Simulation summary

DFT (PBEsol) gives Zn₂ScAl₃O₈ (space group R3̄m, No. 166) a cell volume per atom of 10 Å^3/atom.

TM predicts that YLaSi₂ (space group Amm2, No. 38) has a cell volume per atom of 23 Å^3/atom.

DFT (r2SCAN) gives CaNiAgSi₂ (space group I4̄m2, No. 119) a cell volume per atom of 17 Å^3/atom.

Measurements on MoN (P63mc) find a volume of 10.01 Å³/atom (diffraction). DFT (LDA) predicts that WC-type MoN (space group P6̄m2, No. 187) has a cell volume per atom of 10 Å^3/atom.